Task: estimate the HISS result for tetragonal In2Nb3Ta3 (space group #107).
Answer: volume 18.6 Å^3/atom

Q: What does DFT-r2SCAN give for tetragonal NiRhSi2 (space group #99)?
A: The unit-cell edge length a is 3.180 angstrom and the length of lattice vector c is 4.904 angstrom.

Measurements on Mg2N3P (Cmc21) find an optical gap of 5.0 eV (at an unstated temperature, by diffuse reflectance spectroscopy).
Task: estimate the DSH result for wurtzite-derived Mg2N3P.
Answer: calculated width of the largest electronic gap close to EF 5.981 eV and calculated occupied-unoccupied gap 5.981 eV

In experiments on bulk AlCaN3Si (orthorhombic, Cmc21), the band gap is 4.91 eV.
Q: What does DFT (LDA) give for a (1 0 0) slab of monoclinic AlCaN3Si (space group #4) (4.9 Å thick)?
A: The calculated min. direct gap is 2.243 eV.

Q: What does DFT-HSE06 give for a neutral lead vacancy in tetragonal At2Cl2Cs2Pb (space group #139) (periodic cell with 35 atoms) (remark: doubtful)?
A: The total magnetic moment per cell is 2 μ_B.

Task: estimate the DFT-HSE06 result for Sn substituting for Zn in ZnAl2O4 spinel (space group Fd-3m) (1 in 8).
Answer: unit-cell edge length a 8.150 angstrom, average bond length at the dopant site (4 nearest neighbors) 2.157 angstrom and change in cell volume per atom 2.591 %

Task: estimate the SevenNet-0 (machine-learned potential) result for LuScNiGa (space group I4/mmm).
Answer: GH 19.30 GPa, E_VRH 53.47 GPa, highest phonon frequency at q = 0 for the cell used in the calculation 180.3 1/cm, E_mix (ref. Sc2NiGa and Lu2NiGa, both P4/mmm) 4.393 meV atom⁻¹, VRH Poisson's ratio 0.385 and speed of sound (longitudinal, polycrystalline) 3.629 km s⁻¹

Task: estimate the DFT-r2SCAN result for a (1 0 0) slab of tetragonal Hg3STe2 (space group #119) (8.9 Å thick).
Answer: mean nearest-neighbour distance 2.649 angstrom, slab thickness d between the centres of the outermost atoms 7.353 angstrom and min. internuclear distance 2.487 angstrom